{"formula": "LiSr3AlAs2Se2", "sg": "P2/m", "xc": "DFT (r2SCAN)", "E_f [eV atom⁻¹]": -1.6}
{"formula": "Rb2AgPbBiTe4", "sg": "P3m1", "xc": "r2SCAN+rVV10", "mean atomic volume [Å^3/atom]": 36}
{"formula": "CdZnIn4Se4S4", "sg": "F-43m", "xc": "r2SCAN+rVV10", "net spin moment [μB per atom]": 0.0}
{"formula": "Ac2MoO6", "sg": "I4_1/acd", "xc": "DFT (r2SCAN)", "mean atomic volume [Å^3/atom]": 16}
{"formula": "ErPt", "sg": "Pm-3m", "xc": "DFT (r2SCAN)", "density ρ [g/cm3]": 14.83, "density of states at the Fermi energy [per eV per atom]": 0.475}
{"formula": "(010) Cs2NiAs2 surface", "sg": "Cmcm", "case": "slab: large", "xc": "the study of adsorption in HSE06+D4 (starting from r2SCAN's structures)", "CO adsorption energy (HSE06+D4) [eV]": -0.50}
{"formula": "Ca2ZnAs2", "sg": "Cmc2_1", "case": "H_i", "xc": "r2SCAN+rVV10, against HSE06's band edges", "donor depth below E_c [eV]": 0.97, "defect acceptor level above the valence band edge [eV]": 0.57, "depth of the deepest CTL from the closest band edge [eV]": 0.57, "formation energy of H_i⁺ at the VBM [eV]": 0.92}
{"formula": "Li2Ca2MgSn2Te6", "sg": "R-3m", "case": "H_i", "xc": "r2SCAN+rVV10, against HSE06's band edges", "donor depth below E_c [eV]": 1.09, "defect acceptor level above the valence band edge [eV]": 0.18, "depth of the deepest CTL from the closest band edge [eV]": 0.18, "formation energy of H_i⁺ at the VBM [eV]": 1.67}
{"formula": "BeSi16C13N2", "sg": "Pm", "xc": "DFT (r2SCAN)", "calculated energy band gap [eV]": 1.1}
{"formula": "2H-WSeS", "xc": "DFT (r2SCAN)", "mean atomic volume [Å^3/atom]": 20}
{"formula": "Y2ScTiGe2", "sg": "Cm", "xc": "DFT (r2SCAN)", "modulus of elasticity in shear [GPa]": 57, "Young's modulus [GPa]": 140}
{"formula": "(001) Ca7Zn16GeSb16 surface", "sg": "C2/m", "xc": "DFT (r2SCAN)", "surface energy [J/m^2]": 0.3}
{"formula": "Hf3N4", "sg": "R-3m", "xc": "DFT (r2SCAN)", "mean atomic volume [Å^3/atom]": 12, "measured": "Hf3N4 (I-43d): volume = 10.75 Å³/atom (diffraction)"}
{"formula": "MgPd3Te6", "sg": "P-31m", "xc": "DFT-PBEsol", "E_f [eV atom⁻¹]": -0.4}
{"formula": "BaLu2Se4", "sg": "Pnma", "xc": "the study of doping limits (r2SCAN, against HSE06's band edges)", "VBM-referenced Fermi energy at the hole-doping limit [eV]": -0.60, "E_CBM − E_pin for n-type doping [eV]": -1.00, "higher of the two doping limits, each measured into the gap from its band edge [eV]": -0.60}
{"formula": "Ba2CaB2N4", "sg": "Cmmm", "xc": "r2SCAN+rVV10", "mean atomic volume [Å^3/atom]": 17}